Simulation summary

PET-OMat-S (machine-learned potential) predicts that FeCo2Zn in Fm-3m has a cell volume per atom of 11.5 Å^3/atom. DFT (LDA) predicts that HfZrS2Te2 in P-3m1 (+1.5% biaxial strain in the (0001) plane) has a cell volume per atom of 24.6 Å^3/atom. LC-ωPBE gives monoclinic CdCu2GeS3Se in Cm, No. 8 a cell volume per atom of 20.0 Å^3/atom. DFT (r2SCAN) predicts that tetragonal SnGeSi4 in I-4m2, No. 119 has a cell volume per atom of 22.7 Å^3/atom. hybrid DFT (HSE06) gives trigonal Al3Ga3P2Sb4 in P3m1, No. 156 (-1.5% uniaxial strain along [11-20]) a cell volume per atom of 25.8 Å^3/atom. PET-MAD-S 1.6 (machine-learned potential) gives tetragonal ordered CdS0.75Se0.25 in I4/mmm, No. 139 a cell volume per atom of 20.9 Å^3/atom. r²SCAN+SOC gives tetragonal ordered LuSi0.25Ge0.75S in I-42m, No. 121 a cell volume per atom of 19.4 Å^3/atom. DFT (r2SCAN) gives monoclinic AgCuGe2N2O2 in Pm, No. 6 a cell volume per atom of 14.0 Å^3/atom. vdW-DF-cx gives tetragonal Rh2TaMg in I4/mmm, No. 139 a cell volume per atom of 15.2 Å^3/atom. LAK predicts that tetragonal AlCoCaSi2 in I-4m2, No. 119 has a cell volume per atom of 16.3 Å^3/atom. vdW-DF-cx gives orthorhombic GaAlSrPo4 in I222, No. 23 a cell volume per atom of 34.3 Å^3/atom. hybrid DFT (HSE06) predicts that orthorhombic MoWTa in Amm2, No. 38 has a cell volume per atom of 16.3 Å^3/atom. hybrid DFT (HSE06) predicts that tetragonal ordered Hf0.5Zr1.5Au in P4mm, No. 99 has a cell volume per atom of 21.0 Å^3/atom. DFT (r2SCAN) predicts that rhombohedral SnPbSSe in R3m, No. 160 (-1% biaxial strain in the (0001) plane) (remark: doubtful) has a cell volume per atom of 26.7 Å^3/atom. hybrid DFT (HSE06) gives monoclinic BiSb3In4O12 in Pm, No. 6 a cell volume per atom of 13.5 Å^3/atom. AM05 gives Ba2Nb2O7 in C2/m a cell volume per atom of 20.3 Å^3/atom. PET-OMAD-S (machine-learned potential) gives C40 VSi2 in P6422 a cell volume per atom of 12.4 Å^3/atom. Experimentally, it has a volume of 12.82 Å³/atom (diffraction). MS-B86bl gives tetragonal Sn2VTa in I4mm, No. 107 (at 2 GPa) a cell volume per atom of 20.3 Å^3/atom. DFT-PBEsol predicts that rhombohedral CaSrNCl in R3m, No. 160 has a cell volume per atom of 20.3 Å^3/atom. optB88-vdW predicts that tetragonal CdLiPTe4 in I-4, No. 82 (-2.4% uniaxial strain along [110]) has a cell volume per atom of 33.8 Å^3/atom. r²SCAN+D3(BJ) gives SnMoS3Te in P3m1 a cell volume per atom of 23.2 Å^3/atom. DFT (r2SCAN) gives orthorhombic K2GeAs2 in Ibam, No. 72 a cell volume per atom of 30.9 Å^3/atom. In experiments on it, the volume is 30.58 Å³/atom (diffraction). hybrid DFT (HSE06) predicts that CdGdPtGe2 in F222 has a cell volume per atom of 19.6 Å^3/atom. DFT (r2SCAN) predicts that monoclinic ordered Cs0.5Li0.5H2N in Pm, No. 6 has a cell volume per atom of 14.0 Å^3/atom. GFN1-xTB (tight binding) predicts that Al6As5Sb in P-4m2 has a cell volume per atom of 22.3 Å^3/atom. DFT (LDA) predicts that hexagonal CuNiSr2Sb2 in P-6m2, No. 187 (-1.2% biaxial strain in the (0001) plane) has a cell volume per atom of 23.6 Å^3/atom. SCAN+rVV10 gives orthorhombic ZrAg2K2S4 in C222, No. 21 a cell volume per atom of 25.6 Å^3/atom. AM05 gives CsInS2 in R-3m a cell volume per atom of 26.9 Å^3/atom. PET-OMat-S (machine-learned potential) gives cubic Rh2Zn in Fd-3m, No. 227 a cell volume per atom of 15.5 Å^3/atom. PBEsol+D3(BJ) gives tetragonal GaPSe4 in P-42c, No. 112 (remark: doubtful: it relaxed to a cell whose proportions differ from the given one's by over 8%) a cell volume per atom of 25.1 Å^3/atom. hybrid DFT (HSE06) predicts that BaSrAg2Zn2 in P-3m1 has a cell volume per atom of 28.4 Å^3/atom. r²SCAN+rVV10 predicts that trigonal ZrSSe in P3m1, No. 156 has a cell volume per atom of 24.3 Å^3/atom.